Computed values

| Formula | Space group | System | Functional | Remark | Result | observed |
|---|---|---|---|---|---|---|
| Ba3SrAu2O4Cl2 | Cm | - | DFT (PBEsol) | - | transverse speed of sound in a polycrystal 1.590 km/s; elastic Debye temperature 184.1 K | - |
| Cu3In2GaO6 (copper indium gallium oxide) | C2/m | - | DFT (r2SCAN) | - | mean electron mass 0.49 electron masses | - |
| Ga4BiSb3 | P-43m | - | DFT (r2SCAN) | - | longitudinal speed of sound in a polycrystal 3.944 km/s; transverse speed of sound in a polycrystal 2.306 km/s; elastic Debye temperature 246.1 K | - |
| CoAsS | Pmn21 | +3.6% shear strain between [010] and [001] | DFT (r2SCAN) | - | energy relative to the unstrained cell 7.815 meV/atom; shear stress 4.724 GPa | - |
| YSc2In2N5 (yttrium scandium indium nitride) | R-3m | - | DFT (PBEsol) | - | long-wavelength refractive index (mean over directions) 3.042 | - |
| intermetallic Hf8Co2MgAg | I4/mmm | - | PBEsol+SOC | - | net moment 0.08 μB per atom | - |
| NbAsS | Immm | uniaxial strain ∥ [001]: -3% | DFT (r2SCAN) | - | volume 17.5 Å³ per atom | - |
| Ca3GaAsO3 | P63/mmc | - | hybrid DFT (HSE06) | - | computed band gap 1.55 eV | - |
| BaCaSnO4 | Cmcm | - | SCAN0 | - | computed band gap 5.48 eV | - |
| BaRaPb2F8 (barium radium lead fluoride) | P4/mmm | - | DFT (PBEsol) | - | mean electronic relative permittivity 2.890; long-wavelength refractive index (mean over directions) 1.700; birefringence (extraordinary less ordinary index) -0.021 | - |
| TaW2MoP4 (tantalum tungsten molybdenum phosphide) | Amm2 | - | optB88-vdW | - | density of states within about 0.2 eV of the Fermi level 0.400 states/eV per atom | - |
| GaO (gallium monoxide) | Imm2 | - | rVV10 | - | computed smallest direct gap 1.127 eV | - |
| Cd2MnS3 | P63mc | +1% biaxial strain in the (11-20) plane | hybrid DFT (HSE06) | not the ground state | largest spin moment on one atom 4.539 μB; energy relative to the unstrained cell 1.279 meV/atom; mean in-plane stress, positive in tension 0.841 GPa | - |
| BaSr5SPo3Te2 | Cm | - | GAM | - | energy of formation -1.32 eV per atom | - |
| GaSiSb | P-3m1 | on the lattice of GaGeSb | DFT (r2SCAN) | without LO-TO splitting | top optical phonon 392 cm⁻¹ | - |
| intermetallic IrPtCuGa | F-43m | - | optB88-vdW | - | volume 14.2 Å³ per atom | - |
| Co5NiPt3 | P31m | - | SOGGA11 | - | energy of formation -0.08 eV per atom | - |
| Se (selenium) | R-3 | - | r2SCAN+D3(BJ) | - | volume 27.3 Å³ per atom | volume = 27.51 Å³/atom (diffraction) |
| ZrTa2Ru | P4mm | - | r2SCAN+SOC | - | volume 17.8 Å³ per atom | - |
| Zn2SnGeN4 | I-4 | - | DFT (r2SCAN) | - | lattice constant a 4.647 Å; lattice constant c 9.166 Å; density 6.346 g/cm³; mean distance to the nearest neighbour 1.938 Å | - |
| Zr3HfCN3 | Amm2 | lattice fixed to that of Zr3NbCN3 | DFT (r2SCAN) | - | resistivity at 300 K 14.1 μΩ cm | - |
| chalcopyrite GaAlN2 | - | (001) in-plane biaxial strain of -1.5% | DFT-LDA | - | computed band gap 3.17 eV | - |
| Ti6Si2As | P-62m | - | OFR2 | - | energy of formation -0.76 eV per atom | - |
| AgMnInS3 | P1 | - | hybrid DFT (HSE06) | - | net moment 0.00 μB per atom | - |